Simulation summary

InLi2KF6 (R-3, #148); SevenNet-0 (machine-learned potential); compression modulus 33 GPa
Hf2WS2Se4 (P3m1), +2.4% uniaxial strain along [1-100], other dimensions held; rev-vdW-DF2; average nearest-neighbor distance ⟨dNN⟩ 2.606 angstrom; d_min(W–first shell) 2.500 angstrom; maximum first-shell bond length around tungsten 2.526 angstrom
SmBi2O4Cl (P4/mmm); SOGGA; mean atomic volume 16.5 A^3/atom; vs experimental value: volume 16.90 Å³/atom (diffraction)
LuYSi2O7 (C2, #5), on the lattice of YLuGe2O7; LMBJ; theoretical energy gap 6.87 eV
Hf4TiV (Amm2); WC; electronic density of states near the Fermi level (within about 0.2 eV) 1.426 states/eV per atom; degree of spin polarisation around EF -20.64 %; maximum atom-resolved spin moment 2.006 μ_B
Co3Cu2AgIn2 (R3m); BEEF-vdW (remark: doubtful: it includes the strain energy of another functional's geometry); E_form 0.26 eV per atom
Cd2Pd5Cu (I4/mmm, #139); MVS; electronic density of states near the Fermi level (within about 0.2 eV) 0.518 states/eV per atom
In2Pd (I4/mcm, #140); DFT-PBEsol (remark: without LO-TO splitting); ω_max(Γ) 208 cm-1
K2AuCuTe2 (C2/m); PET-OMat-S+D3(BJ) (machine-learned potential) (remark: without LO-TO splitting); ω_max(Γ) 265 cm-1
Al3Ir7 (C2/m, #12), +2% biaxial strain in the (010) plane; DFT-r2SCAN; mean atomic volume 14.2 A^3/atom
Ir5Sc4Y (P4/mmm, #123), +2.4% biaxial strain in the (001) plane; PET-OMat-S (machine-learned potential); elastic strain energy 11.14 meV/atom; half-trace of the in-plane stress tensor (compression negative) 4.175 GPa
eta-Sn4Au (Ccce, #68), +1.2% uniaxial strain along [100]; SevenNet-l3i5 (machine-learned potential); elastic strain energy 0.265 meV/atom; σ (uniaxial, tension positive) 0.262 GPa